With DFT-PBEsol, we obtain for Li4CuBr5 [R3m] (-1% uniaxial strain along [11-20]) a volume of 23.7 Å³/atom.
With EAM (force field), we obtain for TaNiCu$_{2}$ [Pmmn] a bulk modulus of 156 GPa.
With DFT (r2SCAN), we obtain for CdPb4Se2Te3 [C2/m] (at 1.5 GPa) a volume of 30.4 Å³/atom.
With MACE-MPA-0 (machine-learned potential), we obtain for AgCo$_{4}$Ni$_{3}$ [P3m1] (under biaxial strain of -2.25% in the (0001) plane, other dimensions fixed) an energy relative to the unstrained cell of 18.07 meV/atom and a mean in-plane stress, positive in tension of -11.59 GPa.
Calculations on Ruddlesden–Popper bilayer strontium ruthenate [I4/mmm] (+5.4% [110]/[001] shear strain) with DFT (r2SCAN) yield a density of states within about 0.4 eV of the Fermi level of 0.257 states/eV per atom, a spin polarisation near the Fermi level of -82.43 %, a largest spin moment on one atom of 1.250 μB, an energy relative to the unstrained cell of 8.024 meV/atom and a shear stress of 3.626 GPa.
Calculations on TiCoSi [Pnma] (under uniaxial strain of -2% in the [100] direction) with DFT-PBEsol yield a reflectance at 589 nm of 56.59 %, a refractive index at 589 nm of 3.566, an extinction coefficient at 589 nm of 3.466, a refractive index at 193 nm of 1.696 and an extinction coefficient at 193 nm of 1.849.
With rSCAN, we obtain for PbZnTe$_{2}$ [R3m] ((0001) biaxial strain, ε = +2%) a hole mass (harmonic mean over directions) of 0.434 m_e.
Calculations on Hf$_{3}$ZrS$_{2}$Se$_{6}$ [P3m1] with DFT (LDA) yield a theoretical smallest direct gap of 0.859 eV.
With MACE-MPA-0 (machine-learned potential), we obtain for CoNi$_{4}$Fe$_{3}$ [I4/mmm] a shear modulus (Hill average) of 94.40 GPa, a Young's modulus (Hill average) of 244.0 GPa, a highest zone-centre vibration of the computed cell of 265.1 cm⁻¹, a Poisson's ratio (Hill average) of 0.292, a longitudinal speed of sound in a polycrystal of 6.164 km/s and a transverse speed of sound in a polycrystal of 3.339 km/s.
With DD-RSH-CAM, we obtain for Cs$_{4}$Pb$_{2}$Cl$_{4}$IBr$_{3}$ [Amm2] (remark: doubtful: the k-mesh, or the interpolation on it, may be too coarse) an onset of strong absorption (10 per μm) of 4.486 eV.
With WC, we obtain for cobalt phosphosulfide [Pca2$_{1}$] a volume of 12.9 Å³/atom.
With PET-OMat-S+D3(BJ) (machine-learned potential), we obtain for C$_{5}$H$_{4}$N$_{2}$O$_{2}$ [P2$_{1}$/m] (at 3 GPa) a lowest optical phonon at the zone centre (negative if imaginary) of -43.18 cm⁻¹.
With MS1, we obtain for Mg$_{6}$TiO$_{8}$ [Fm-3m] (under uniaxial strain of -1% in the [001] direction) (remark: doubtful) a mean electron mass of 3.06 m_e.
Calculations on Co$_{2}$Ni$_{3}$Al$_{3}$ [P4/mmm] with PBEsol+DMFT yield a largest lasting moment of a d shell in the paramagnet of 0.430 μB, a largest instantaneous moment of a d shell of 1.435 μB and a mass enhancement of the quasiparticles of 1.672.
With DFT (r2SCAN), we obtain for Mg$_{2}$Nb$_{2}$Sc [I4/mmm] a density of 4.644 g/cm³, a mean distance to the nearest neighbour of 2.883 Å, a lattice constant a of 2.883 Å, a lattice constant c of 24.04 Å and a mean distance from the Nb site to its 12 nearest neighbours of 3.047 Å.
Calculations on Sm$_{3}$S$_{4}$ [I-43d] with DFT-PBEsol yield a volume of 21.1 Å³/atom. As measured, Sm3S4 (I-43d) has a volume of 21.93 Å³/atom (diffraction).
Calculations on BaPb [P-1] (lattice fixed to that of BaGa) with DFT-PBEsol yield a theoretical band gap of 0.00 eV.
With SevenNet-l3i5 (machine-learned potential), we obtain for CrPt$_{12}$ [Im-3] (remark: not the ground state) a volume of 15.9 Å³/atom.
Calculations on HfNbAg [I4mm] with DFT (LDA) yield a volume of 17.8 Å³/atom.
Calculations on cinnabar (mercury sulfide) ((11-20) biaxial strain, ε = -0.75%) with r2SCANh yield a theoretical band gap of 2.48 eV. In experiments on unstrained HgS (hexagonal, P3121), the band gap is 2.0 eV (300 K).
With PET-OMat-S (machine-learned potential), we obtain for BaCdIrZn$_{6}$ [P3m1] a shear modulus (Hill average) of 13.57 GPa, a Young's modulus (Hill average) of 37.63 GPa, an elastic constant C11 of 67.27 GPa, an elastic constant C12 of 42.20 GPa, an elastic constant C13 of 49.85 GPa and an elastic constant C33 of 87.85 GPa.
Calculations on fluorite-type magnesium hydride with PET-OMAD-S (machine-learned potential) yield a bulk modulus of 60 GPa. In the lab, MgH2 (PbO2 type) shows a bulk modulus of 44 GPa.
Calculations on C$_{16}$H$_{6}$S$_{6}$ [C2/c] with HSE06+D3(BJ) yield a mean electron mass of 2.95 m_e.
With DFT (LDA), we obtain for BaSrIn$_{2}$ [R3m] an energy of formation of -0.39 eV/atom.